B3AsSb2 (P3m1)
functional: BLYP+D3
volume: 17.6 Å³ per atom

SnCuTi (P6_3mc, No. 186)
functional: MACE-MPA-0 (machine-learned potential)
volume: 17.1 Å³ per atom

perovskite barium zirconium sulfide, (010) plane strained biaxially by +1.5%
functional: CHGNet 0.3.0+D3(BJ) (machine-learned potential)
volume: 25.1 Å³ per atom

CdS (P63/mmc)
functional: PBE
volume: 21.1 Å³ per atom
expt.: CdS (F-43m): volume 24.81 Å³/atom (diffraction)

Mo2TiN3 (P6_3/mmc, No. 194)
functional: r²SCAN
volume: 9.8 Å³ per atom

CaIrO3-type sodium magnesium fluoride, initial space group Cmcm
functional: r²SCAN
volume: 10.9 Å³ per atom
expt.: NaMgF3 (Pnma): volume 11.21 Å³/atom (200 K, diffraction)

Sc2YN3 (P-3m1, No. 164)
functional: PBEsol
volume: 12.2 Å³ per atom

Cs4HFCl2 (Cmmm, No. 65)
functional: SevenNet-0 (machine-learned potential)
volume: 35.6 Å³ per atom

Zn6SSe3Te2 (P3m1, No. 156), under 1.5 GPa
functional: Stillinger-Weber (force field)
volume: 23.9 Å³ per atom

ZnCdO2 (P3m1, No. 156)
functional: SevenNet-0 (machine-learned potential)
volume: 14.6 Å³ per atom

tetragonal strontium titanate, (001) plane strained biaxially by -2%
functional: rigid-ion Morse (force field)
remark: doubtful
volume: 11.8 Å³ per atom
expt.: unstrained SrTiO3 (I4/mcm): volume 11.84 Å³/atom (diffraction)

WGeSi (I4mm, No. 107), (001) plane strained biaxially by +2%
functional: PET-OMat-S (machine-learned potential)
volume: 15.0 Å³ per atom

GeZnO2 (P3m1, No. 156)
functional: PBE
remark: doubtful
volume: 15.9 Å³ per atom

spinel MgGa2O4 (Fd-3m), +1.5% biaxial strain in the (001) plane
functional: GFN1-xTB (tight binding)
volume: 11.1 Å³ per atom

Ge3Si3N8 (C2, No. 5), (100) plane strained biaxially by -1%
functional: PBEsol
volume: 10.3 Å³ per atom

TaSiC2 (R3m)
functional: PET-OMat-S (machine-learned potential)
volume: 12.4 Å³ per atom

InAl3La2 (Pmm2, No. 25)
functional: PET-OMat-S (machine-learned potential)
volume: 25.3 Å³ per atom

AlBiO3 (R3m, No. 160), (0001) plane strained biaxially by +1.2%
functional: LDA
volume: 10.9 Å³ per atom

brookite TiO2 (Pbca), -2% uniaxial strain along [001]
functional: GFN1-xTB (tight binding)
volume: 9.5 Å³ per atom
expt.: unstrained TiO2 (Pbca): volume 10.72 Å³/atom (diffraction)

InH2F (P4/mmm, No. 123)
functional: PBE
volume: 15.9 Å³ per atom

Hf2GeSiO8 (I-4), +3% biaxial strain in the (110) plane
functional: PBE
volume: 10.6 Å³ per atom

NiTi7Si8 (Cm, No. 8), (100) plane strained biaxially by +0.8%
functional: MACE-MPA-0 (machine-learned potential)
volume: 14.6 Å³ per atom

PbRu4Si3 (R3, No. 146)
functional: PBE
volume: 14.9 Å³ per atom

Ga2AlInN3P (Pm, No. 6), (001) plane strained biaxially by -2%
functional: SevenNet-0 (machine-learned potential)
volume: 14.3 Å³ per atom